Computed values

1. SnSiO4 (C2), +1.6% uniaxial strain along [010], other dimensions held: GGA-PBEsol mean distance to the nearest neighbour 1.701 Å, shortest distance from Sn to its first shell of neighbours 1.919 Å, longest distance from Sn to its first shell of neighbours 1.944 Å
2. Co₃Pd₂ (I4/mmm), spin-unpolarized: GGA-PBE (remark: doubtful: it includes the strain energy of another functional's geometry) energy relative to the ferromagnetic start 374.4 meV per Co atom
3. 1:2 ordered perovskite barium magnesium niobium oxide: r2SCAN+rVV10 calculated smallest direct gap 3.444 eV
4. ordered W₀.₂₅Mo₀.₇₅Te₂ (Pm), -1% strain applied along the [010] axis: PBE+D3(BJ) longest distance from Mo to its first shell of neighbours 2.875 Å, mean transverse strain 0.355 %
5. Ag5HgSbO6 (P-31c): TPSS (remark: doubtful: it includes the strain energy of another functional's geometry) energy of formation -0.49 eV per atom
6. platinum (Fm3̄m): SevenNet-l3i5 (machine-learned potential) longitudinal speed of sound in a polycrystal 3.963 km/s, transverse speed of sound in a polycrystal 1.660 km/s, elastic Debye temperature 223.1 K [experiment: longitudinal speed of sound 3900 m/s (298 K), transverse speed of sound 1.76 km/s, Debye temperature 225 K (fcc, 298 K)]
7. TaMnFe (Amm2): GGA-PBEsol energy of formation -0.28 eV per atom
8. chalcopyrite cadmium germanium diarsenide: PBE0@PBE (remark: doubtful: the gap is so narrow that the bands may be crossed or inverted) calculated smallest direct gap 0.063 eV [experiment: band gap 0.57 eV]
9. InAl₂P₃ (I4̄m2): GGA-PBEsol elastic Debye temperature 415.0 K
10. NbWV₂O₈ (Cmm2): LAK (remark: doubtful: it includes the strain energy of another functional's geometry) energy of formation -2.63 eV per atom
11. ZrSnS₄, 2D form: r²SCAN ionization potential 6.93 eV
12. delta-AuSn: GGA-PBEsol lowest optical phonon at the zone centre (negative if imaginary) 53.39 cm⁻¹
13. YSc₅In₂N₈ (R3m), [112̄0] axis strained by +4.5%, remaining dimensions unchanged: r²SCAN (remark: doubtful) mean electron mass 0.58 electron masses
14. Ga2TeSe (R3m), -3.6% biaxial strain in the (0001) plane: rev-vdW-DF2 volume 26.5 Å³ per atom
15. ordered Ga₀.₆Al₀.₄As₀.₈P₀.₂ (R3m): GGA-PBE (remark: without LO-TO splitting) top optical phonon 422 cm⁻¹
16. YSc₂InN₄ (I4/mmm): r2SCAN+SOC (remark: doubtful) hole mass (harmonic mean over directions) 0.537 m_e